First-principles data

CuMnP (space group P4/nmm, tetragonal), +2.4% uniaxial strain along [100], other dimensions held; WC; net moment 0.00 μB per atom
tetragonal perovskite SrRuO3 (space group I4/mcm, tetragonal); PBEsol; net moment 0.32 μB per atom [measured: SrRuO3 (orthorhombic): saturation moment per atom 0.28 μB (low temperature)]
CoNi2TeO6 (space group R3, rhombohedral), +3% biaxial strain in the (0001) plane; PBE; net moment 0.30 μB per atom
Fe2Co3PtNi6 (space group Pm, monoclinic); r2SCAN; net moment 1.32 μB per atom
RhCo (space group Pm, monoclinic); r2SCAN; net moment 1.32 μB per atom
L12 Ni3Fe (space group Pm-3m, cubic), -1.2% biaxial strain in the (001) plane; PBE; net moment 1.18 μB per atom [measured: unstrained Ni3Fe (Cu3Au type, Pm-3m): saturation moment per atom 1.2 μB (ordered, approximate)]
NiFe (space group R-3m, rhombohedral), -1% uniaxial strain along [11-20]; PBE; net moment 1.53 μB per atom [measured: unstrained NiFe (alloy, Fm-3m): saturation moment per atom 1.64 μB (magnetic induction)]
TiIrO3 (space group R3c, rhombohedral); PBE; net moment 0.20 μB per atom
gamma-Ni2SiO4, spins ferromagnetic; PBEsol+U; net moment 0.57 μB per atom
ScBiMn2O6 (space group R3, rhombohedral), +3.6% uniaxial strain along [0001], other dimensions held; LDA; net moment 0.80 μB per atom
Co2Ag3Cu (space group P2/m), +0.75% shear strain between [100] and [010]; PBEsol; net moment 0.56 μB per atom
pyrophanite (MnTiO3) (space group R-3), +2% uniaxial strain along [0001], other dimensions held; PBEsol; net moment 0.00 μB per atom